1. Li2VO2 (P-3m1): r2SCAN largest atomic magnetic moment 2.15 μB, saturation magnetization 0.00 T, ferromagnetic stabilization energy relative to the lowest competing magnetic order -219 meV per magnetic atom
2. SnPt2Gd (P63/mmc, #194): r2SCAN (remark: the magnetic order is undecided) largest atomic magnetic moment 7.06 μB, saturation magnetization 1.02 T, spin polarization ratio at the Fermi energy (absolute value) 5 %, ferromagnetic stabilization energy relative to the lowest competing magnetic order 1 meV per magnetic atom
3. Cu12La7Sr5O36 (P-42m, #111): r2SCAN largest atomic magnetic moment 0.33 μB, saturation magnetization 0.00 T, spin polarization ratio at the Fermi energy (absolute value) 0.0 %, ferromagnetic stabilization energy relative to the lowest competing magnetic order -6 meV per magnetic atom
4. Pr2Co2Si2I (P21/m): r2SCAN (remark: 4f moments left out; the magnetic order is undecided) largest atomic magnetic moment 0.40 μB, saturation magnetization 0.00 T, spin polarization ratio at the Fermi energy (absolute value) 0.0 %, ferromagnetic stabilization energy relative to the lowest competing magnetic order -1 meV per magnetic atom
5. Fe2SrBaO6 (P4/mmm, #123): r²SCAN+U largest atomic magnetic moment 3.54 μB, spin polarization ratio at the Fermi energy (absolute value) 80 %, ferromagnetic stabilization energy relative to the lowest competing magnetic order 27 meV per magnetic atom
6. Sr3Fe2O5 (Immm): r²SCAN+U largest atomic magnetic moment 3.37 μB, saturation magnetization 0.00 T, ferromagnetic stabilization energy relative to the lowest competing magnetic order -105 meV per magnetic atom; vs expt.: ordered moment = 2.76 μB (for Fe, at 1.4 K, by neutron diffraction, on a powder)
7. Al4Li4Si4H (R3m, #160): r2SCAN (remark: the magnetic order is undecided) largest atomic magnetic moment 0.20 μB, saturation magnetization 0.04 T, spin polarization ratio at the Fermi energy (absolute value) 7 %
8. HfMnN2 (P2/c, #13): r2SCAN largest atomic magnetic moment 4.08 μB, saturation magnetization 0.00 T, ferromagnetic stabilization energy relative to the lowest competing magnetic order -87 meV per magnetic atom
9. CoMg5 (P63/mmc, #194): r2SCAN largest atomic magnetic moment 1.79 μB, saturation magnetization 0.00 T, spin polarization ratio at the Fermi energy (absolute value) 0.0 %, ferromagnetic stabilization energy relative to the lowest competing magnetic order -22 meV per magnetic atom
10. CuCa2N2 (I4/mmm, #139): r2SCAN (remark: the magnetic order is undecided) largest atomic magnetic moment 0.27 μB, saturation magnetization 0.15 T, spin polarization ratio at the Fermi energy (absolute value) 80 %, ferromagnetic stabilization energy relative to the lowest competing magnetic order 3 meV per magnetic atom
11. Ga3Ta5 (P63/mcm, #193): r2SCAN (remark: the magnetic order is undecided) largest atomic magnetic moment 0.06 μB, saturation magnetization 0.03 T, spin polarization ratio at the Fermi energy (absolute value) 15 %, ferromagnetic stabilization energy relative to the lowest competing magnetic order 0.0 meV per magnetic atom
12. GdIr5 (P6/mmm): r2SCAN (remark: the magnetic order is undecided) largest atomic magnetic moment 7.03 μB, saturation magnetization 0.77 T, spin polarization ratio at the Fermi energy (absolute value) 7 %, ferromagnetic stabilization energy relative to the lowest competing magnetic order 1 meV per magnetic atom
13. Li4V2O5 (C2/m): r2SCAN largest atomic magnetic moment 1.44 μB, saturation magnetization 0.00 T, ferromagnetic stabilization energy relative to the lowest competing magnetic order -50 meV per magnetic atom
14. Ga3Ni2Eu (Cmcm, #63): r2SCAN largest atomic magnetic moment 6.81 μB, saturation magnetization 0.00 T, spin polarization ratio at the Fermi energy (absolute value) 0.0 %, ferromagnetic stabilization energy relative to the lowest competing magnetic order -6 meV per magnetic atom
15. Cd2Ni4Ca (P42/mnm, #136): r2SCAN (remark: the magnetic order is undecided) largest atomic magnetic moment 0.32 μB, saturation magnetization 0.00 T, spin polarization ratio at the Fermi energy (absolute value) 0.0 %, ferromagnetic stabilization energy relative to the lowest competing magnetic order -2.9 meV per magnetic atom
16. GdY2Cd3 (P4/mmm): r2SCAN largest atomic magnetic moment 7.40 μB, saturation magnetization 0.60 T, spin polarization ratio at the Fermi energy (absolute value) 15 %, ferromagnetic stabilization energy relative to the lowest competing magnetic order 8 meV per magnetic atom
17. Co4ErB4 (P42/nmc, #137): r2SCAN (remark: 4f moments left out; the magnetic order is undecided) largest atomic magnetic moment 0.63 μB, saturation magnetization 0.00 T, spin polarization ratio at the Fermi energy (absolute value) 0.0 %, ferromagnetic stabilization energy relative to the lowest competing magnetic order -3 meV per magnetic atom
18. B2 CdLa: PBE largest atomic magnetic moment 0.10 μB, saturation magnetization 0.04 T, spin polarization ratio at the Fermi energy (absolute value) 10 %, ferromagnetic stabilization energy relative to the lowest competing magnetic order 0.2 meV per magnetic atom
19. TaMgN2 (P63/mmc, #194): r2SCAN (remark: the magnetic order is undecided) largest atomic magnetic moment 0.25 μB, saturation magnetization 0.20 T, spin polarization ratio at the Fermi energy (absolute value) 61 %, ferromagnetic stabilization energy relative to the lowest competing magnetic order 0.0 meV per magnetic atom
20. Ti2Hf (P6/mmm, #191): r2SCAN largest atomic magnetic moment 0.71 μB, saturation magnetization 0.00 T, spin polarization ratio at the Fermi energy (absolute value) 0.0 %, ferromagnetic stabilization energy relative to the lowest competing magnetic order -15 meV per magnetic atom
21. CoFeGeAs (P21/c, #14): r2SCAN largest atomic magnetic moment 1.74 μB, saturation magnetization 0.00 T, spin polarization ratio at the Fermi energy (absolute value) 0.0 %, ferromagnetic stabilization energy relative to the lowest competing magnetic order -74 meV per magnetic atom
22. Bi2MnO6 (P312): r2SCAN largest atomic magnetic moment 2.48 μB, saturation magnetization 0.00 T, ferromagnetic stabilization energy relative to the lowest competing magnetic order -16 meV per magnetic atom
23. FeGdBr (P-3m1, #164): r²SCAN+rVV10 (remark: the magnetic order is undecided) largest atomic magnetic moment 7.25 μB, saturation magnetization 0.96 T, spin polarization ratio at the Fermi energy (absolute value) 61 %, ferromagnetic stabilization energy relative to the lowest competing magnetic order -145 meV per magnetic atom
24. KNaGdTaO5 (P4/nmm): r2SCAN (remark: the magnetic order is undecided) largest atomic magnetic moment 6.90 μB, saturation magnetization 0.62 T, ferromagnetic stabilization energy relative to the lowest competing magnetic order 0.0 meV per magnetic atom
25. Co2Y2I (P-6m2, #187): r2SCAN (remark: the magnetic order is undecided) largest atomic magnetic moment 1.69 μB, saturation magnetization 0.28 T, spin polarization ratio at the Fermi energy (absolute value) 12 %, ferromagnetic stabilization energy relative to the lowest competing magnetic order 2.1 meV per magnetic atom
26. ScNi3 (P63/mmc): r2SCAN (remark: the magnetic order is undecided) largest atomic magnetic moment 0.26 μB, saturation magnetization 0.12 T, spin polarization ratio at the Fermi energy (absolute value) 45 %, ferromagnetic stabilization energy relative to the lowest competing magnetic order 2 meV per magnetic atom
27. Bi2AuU (P4/nmm, #129): r2SCAN (remark: the magnetic order is undecided) largest atomic magnetic moment 2.62 μB, saturation magnetization 0.29 T, spin polarization ratio at the Fermi energy (absolute value) 46 %, ferromagnetic stabilization energy relative to the lowest competing magnetic order 0.0 meV per magnetic atom; vs expt.: saturation moment per atom = 0.3125 μB (1.8 K, spontaneous magnetization along the easy axis)
28. FeNiSi (Pnma): r2SCAN largest atomic magnetic moment 2.32 μB, saturation magnetization 0.00 T, spin polarization ratio at the Fermi energy (absolute value) 0.0 %, ferromagnetic stabilization energy relative to the lowest competing magnetic order -18 meV per magnetic atom
29. VCr3Li2O8 (R-3m, #166): r²SCAN+U largest atomic magnetic moment 2.38 μB, saturation magnetization 0.00 T, ferromagnetic stabilization energy relative to the lowest competing magnetic order -19 meV per magnetic atom
30. Mo2GdSbO9 (C2/c, #15): r2SCAN (remark: the magnetic order is undecided) largest atomic magnetic moment 6.89 μB, saturation magnetization 0.39 T
31. CuV2O6 (P-1): r²SCAN+U (remark: the magnetic order is undecided) largest atomic magnetic moment 0.65 μB, saturation magnetization 0.00 T, ferromagnetic stabilization energy relative to the lowest competing magnetic order 0.0 meV per magnetic atom; vs expt.: ordered moment = 0.72 μB (for Cu, assuming one of two possible magnetic structures, extrapolated to 0 K, by neutron diffraction, on a powder)
32. NiPb2F6 (I4/mmm, #139): r²SCAN+U largest atomic magnetic moment 1.72 μB, saturation magnetization 0.00 T, ferromagnetic stabilization energy relative to the lowest competing magnetic order -57 meV per magnetic atom